formula & space group & expt. & functional & volume [Å³/atom] \\
\hline
Pt$_{6}$GaGe & I$\bar{4}$2m & - & DFT (r2SCAN) & 15.1 \\
Rb2CuMgCl5 & Cmc21 & - & r²SCAN+rVV10 & 26.0 \\
NaCuHfSe$_{3}$ & Pnma & volume 22.00 Å³/atom (diffraction) & DFT (r2SCAN) & 22.3 \\
Zr$_{5}$PdIn$_{4}$ & P4/mmm & - & DFT (r2SCAN) & 21.2 \\
Sc$_{2}$Pd$_{5}$Ag & Pbam & - & DFT (r2SCAN) & 15.9 \\
Mg$_{14}$ZnGa & P$\bar{6}$m2 & - & DFT (r2SCAN) & 21.3 \\
Zr$_{6}$NiGa$_{2}$ & P$\bar{6}$2m & - & DFT (r2SCAN) & 19.9 \\
ZrTi2Ni2Pd2As4 & Pm & - & DFT (r2SCAN) & 16.2 \\
C20H17N3 & P21 & - & r²SCAN+rVV10 & 8.8 \\
Na3Sc2V3O12 & Ia-3d & - & DFT (r2SCAN) & 12.4 \\
Y$_{2}$Ni$_{4}$ZnGe$_{3}$ & P$\bar{4}$m2 & - & DFT (r2SCAN) & 15.7 \\
AgPbSF & P4/nmm & - & DFT (r2SCAN) & 19.0 \\